formula, space group, functional, volume [Å³/atom], measured
tetragonal CaNiSiGe₂, I4mm, r2SCAN, 17.4, -
Ir6Rh6Ti3Al, Fmm2, HSE06, 13.9, -
triclinic Ba₃SrSb₄H₄, P1, PET-OMat-S (machine-learned potential), 28.6, -
SrSiBi2O8, P-3, PBEsol, 13.7, -
Co2Hf3Si4, C2/m, r2SCAN, 14.8, -
tetragonal Ca₂MoO₅, I4mm, vdW-DF-C09, 14.4, -
tetragonal lead chromate, I4₁/a, HSE06, 14.2, PbCrO4 (P21/c): volume = 14.62 Å³/atom (diffraction)
tetragonal Ba₄LaO₅, I4, r2SCAN, 20.3, -
tetragonal Cd₂SnGeAs₄, I-42m, PBEsol, 26.5, -
Ti4AgZn, P4/mmm, HSE06, 16.6, -
monoclinic ordered As₂Te₁.₅S₁.₅, Cm, PET-OMat-S+D3(BJ) (machine-learned potential), 24.0, -
orthorhombic zirconium dichloride, Fmm2, r2SCAN+D3(BJ), 21.5, ZrCl2 (R3m): volume = 21.33 Å³/atom (diffraction)
trigonal Al₄P₂AsSb, P3m1, r2SCAN, 23.2, -
potassium chloride, -, r2SCAN, 31.2, volume = 30.94 Å³/atom (diffraction)
MnFeZnAl, Pmmm, r2SCAN, 13.1, -
Ti2Co3Si, P63/mmc, r2SCAN, 12.1, -